Crystal, Symmetry, Case, Theory, Remark, Result, measured
PtCd₄, I4/m, -, DFT-r2SCAN, -, theoretical density 11.30 g/cm^3; nearest-neighbor distance averaged over all atoms 2.932 Å; a-axis length 6.717 Å; lattice parameter c 4.198 Å; average distance from Cd to its 12 nearest neighbors 2.998 Å, -
BiAsS₃, Pnma, "(001)-oriented surface, 13.0 Å film", DFT-r2SCAN, -, EA 4.57 eV, -
KBaSb, F4̄3m, "(110)-oriented surface, 8.6 Å film", DFT-HSE06, -, calculated E_gap 1.07 eV, -
PbFe₂HfO₆, Amm2, "point defect H_O (next to 1 Fe and 1 Hf), 5.56% H", DFT-HSE06, not the ground state, a-axis length 6.874 Å; b lattice parameter 5.876 Å; lattice parameter c 8.876 Å; mean distance between the dopant and its 2 nearest neighbours 1.949 Å; change in average atomic volume -0.191 %, -
Ga₄Al₄P₇As, R3m, "neutral point defect V_Ga (site 3 of 4), 48-atom cell", DFT (LDA), -, largest local magnetic moment (spin contribution) 0.499 Bohr magnetons, -
epsilon-Ti₂N, P4₂/mnm, "(001)-oriented surface, 6.0 Å film", DFT-PBEsol, -, electronic density of states near the Fermi level (within about 0.2 eV) 1.097 states/eV per atom, -
Pb₆S₅Te, C2/m, -, DFT-PBEsol, -, polycrystalline shear modulus in the Voigt-Reuss-Hill approximation 29.49 GPa; E_Hill 75.17 GPa; ν_VRH 0.275; aggregate compressional wave velocity VP 3.475 km s⁻¹; polycrystalline transverse sound velocity 1.937 km s⁻¹, -
Ta₅Zn, P2/m, -, DFT-r2SCAN, -, mean atomic volume 17.4 Å^3/atom, -
Sr₂SnO₂S₂, C2/m, "point defect Br_S, 1 in 8", DFT-PBEsol, -, substitution energy 0.57 eV, -
Zr₁₀MoW, P1̄, -, DFT-r2SCAN, -, ΔHf 0.05 eV atom⁻¹, -
ZnMoO4, C2/c, "sheet, 1 layer", DFT-HSE06, -, calculated E_gap 4.51 eV, "bulk ZnMoO4 (P2/c): band gap 3.17 eV (powder, diffuse reflectance)"
Ta₃WMo₂, Cmmm, "(100)-oriented surface, 6.9 Å film", EAM (force field), -, surface energy γ 2.19 J/m2, -